Calculated properties

| compound | symmetry | measured | functional | remark | result |
|---|---|---|---|---|---|
| rock salt TiC | Fm-3m | formation enthalpy -43.85 kcal/mol, or -0.9508 eV/atom (cubic) | RPBE//rev-vdW-DF2 | not checked against measurements | formation energy -0.80 eV per atom |
| WF6 | Pnma | WF6 (phase not stated): formation enthalpy -418.2 kcal/mol (solid, referred to 298 K, above its melting point) | optB88-vdW//rev-vdW-DF2 | not checked against measurements; has imaginary modes | formation energy -2.85 eV per atom |
| RuTi | Pm-3m | formation enthalpy -154 kJ/mol (calorimetry) | RPBE on r²SCAN geometries | - | formation energy -0.74 eV per atom |
| Pd2Al | Pnma | - | r²SCAN+rVV10//rev-vdW-DF2 | counts from a falsely ferromagnetic state of an element | formation energy -0.82 eV per atom |
| Ni2H | P-3m1 | NiH0.5 (alloy): formation enthalpy -0.0152 eV/atom (298 K, calorimetry) | rev-vdW-DF2 | not checked against measurements | formation energy 0.01 eV per atom |
| MoF5 | C2/m | formation enthalpy -1387.4 kJ/mol (monoclinic, 298 K) | optB88-vdW//rev-vdW-DF2 | not checked against measurements; has imaginary modes; open d shells are described poorly without a U | formation energy -2.62 eV per atom |
| CsCl-type RuSi | Pm-3m | RuSi (phase not stated): formation enthalpy -67 kJ/mol, or -0.347 eV/atom (298 K) | optB88-vdW//rev-vdW-DF2 | - | formation energy -0.48 eV per atom |
| VCl2 | C2/m | VCl2 (P-3m1): formation enthalpy -452 kJ/mol (298 K) | rev-vdW-DF2 | not checked against measurements; open d shells are described poorly without a U | formation energy -1.34 eV per atom |
| beta-PtO2 | Pnnm | PtO2 (phase not stated): formation enthalpy -133.98 kJ/mol (298 K) | r²SCAN+rVV10//rev-vdW-DF2 | not checked against measurements | formation energy -0.67 eV per atom |
| MoBr2 | Cmce | - | RPBE//rev-vdW-DF2 | not checked against measurements | formation energy (from solid Mo and Br₂ gas) -0.67 eV per atom |
| CoF2 | P4_2/mnm | formation enthalpy -159 kcal/mol (single crystal, 298 K) | RPBE//rev-vdW-DF2 | not checked against measurements; open d shells are described poorly without a U | formation energy -1.68 eV per atom |
| Pt5P2 | C2/c | - | optB88-vdW//rev-vdW-DF2 | not checked against measurements | formation energy (from solid Pt and black phosphorus) -0.36 eV per atom |
| C40 NbSi2 | P6422 | formation enthalpy -32.1 kcal/mol (298 K) | optB88-vdW//rev-vdW-DF2 in VASP | - | formation energy -0.42 eV per atom |
| WB4 | P6_3/mmc | - | r²SCAN+rVV10//rev-vdW-DF2 | not checked against measurements | formation energy -0.25 eV per atom |
| MoZn7 | Fm-3m | - | optB88-vdW//rev-vdW-DF2 | not checked against measurements | formation energy -0.01 eV per atom |
| rutile RuO2 | - | formation enthalpy -72.8 kcal/mol, or -1.05 eV/atom (298 K) | r²SCAN+rVV10//rev-vdW-DF2 | not checked against measurements; open d shells are described poorly without a U | formation energy -1.24 eV per atom |
| NiAs-type VP | - | - | r²SCAN+rVV10//rev-vdW-DF2 | not checked against measurements | formation energy (from solid V and black phosphorus) -0.91 eV per atom |
| alpha-Pt2Si | - | formation enthalpy -213 kJ/mol (298 K) | RPBE//rev-vdW-DF2 | - | formation energy -0.71 eV per atom |
| gamma-Ir2Zn11 | - | - | RPBE//rev-vdW-DF2 | not checked against measurements | formation energy -0.18 eV per atom |
| B27 TiSi | - | formation enthalpy -0.85 eV/atom (orthorhombic) | RPBE//rev-vdW-DF2 | - | formation energy -0.74 eV per atom |
| Mo4O11 | P21/c | formation enthalpy -2834 kJ/mol, or -1.9579 eV/atom (mP60, single crystal, 298.15 K, derived from peritectic phase equilibrium) | RPBE//rev-vdW-DF2 | not checked against measurements; has imaginary modes | formation energy -1.86 eV per atom |
| rutile VO2 | P4_2/mnm | formation enthalpy -713 kJ/mol (tetragonal) | r²SCAN+rVV10//rev-vdW-DF2 | not checked against measurements; has imaginary modes; open d shells are described poorly without a U | formation energy -2.69 eV per atom |
| CdI2-type CoBr2 | - | - | r²SCAN+rVV10//rev-vdW-DF2 | not checked against measurements; open d shells are described poorly without a U | formation energy (from solid Co and Br₂ gas) -0.86 eV per atom |
| TiZn2 Laves phase | - | - | optB88-vdW//rev-vdW-DF2 | not checked against measurements | formation energy -0.19 eV per atom |
| WC-type RuC | - | - | RPBE//rev-vdW-DF2 | not checked against measurements; has imaginary modes | formation energy 0.64 eV per atom |
| W2N | R-3m | W2N (face-centred cubic, Fm-3m): formation enthalpy -17.2 kcal/mol | optB88-vdW//rev-vdW-DF2 | not checked against measurements | formation energy -0.27 eV per atom |
| high-temperature V3O5 | C2/c | V3O5 (P2/c): formation enthalpy -1933 kJ/mol, or -2.5043 eV/atom (298 K) | RPBE//rev-vdW-DF2 | not checked against measurements; open d shells are described poorly without a U | formation energy -2.15 eV per atom |
| orthorhombic IrF6 | - | formation enthalpy -580 kJ/mol (orthorhombic) | rev-vdW-DF2 | not checked against measurements; open d shells are described poorly without a U | formation energy -1.52 eV per atom |
| MoP | P-6m2 | - | optB86b-vdW on r²SCAN geometries | - | formation energy -0.69 eV per atom |